First-principles data

* β1-Cu3Al (Fm-3m, no. 225), +2% axial strain along [001] at fixed cross-section: PBEsol (remark: without LO-TO splitting) ω_max(Γ) 288 1/cm
* chalcopyrite beryllium silicon nitride: PET-OMAD-S (machine-learned potential) (remark: without LO-TO splitting) ω_max(Γ) 876 1/cm
* Sc3Zr2TiCo6 (Cmmm), +1.2% biaxial strain in the (001) plane: r2SCAN (remark: doubtful; without LO-TO splitting) ω_max(Γ) 289 1/cm
* AgCuGa2Te3S (Cm, no. 8), (001) in-plane biaxial strain of +3%, no out-of-plane cell relaxation: PBEsol (remark: without LO-TO splitting) ω_max(Γ) 276 1/cm
* Hf3Se2 (I4/mmm): HSE06+D3(BJ) (remark: without LO-TO splitting) ω_max(Γ) 216 1/cm
* hcp Ag (P63/mmc), -2% biaxial strain in the (11-20) plane: LDA (remark: without LO-TO splitting) ω_max(Γ) 214 1/cm
* CdZn3O4 (P-4m2, no. 115), uniaxial strain ∥ [001]: +1%: MACE-MPA-0 (machine-learned potential) (remark: without LO-TO splitting) ω_max(Γ) 511 1/cm
* CrVO4-type gallium orthophosphate: PBEsol (remark: without LO-TO splitting) ω_max(Γ) 1131 1/cm
* Sr2IrH5 (I4mm, no. 107): r2SCAN (remark: without LO-TO splitting) ω_max(Γ) 1989 1/cm
* GeSi2 (Imma), at 6 GPa: PBEsol (remark: without LO-TO splitting) ω_max(Γ) 530 1/cm
* carborundum (P3m1, no. 156): PET-OMAD-S (machine-learned potential) (remark: without LO-TO splitting) ω_max(Γ) 910 1/cm [expt.: SiC (3-layer polytype, F-43m): highest zone-centre phonon = 795 cm⁻¹ (Raman)]
* BeZn3S2Se2 (Pm, no. 6): HSE06 (remark: without LO-TO splitting) ω_max(Γ) 491 1/cm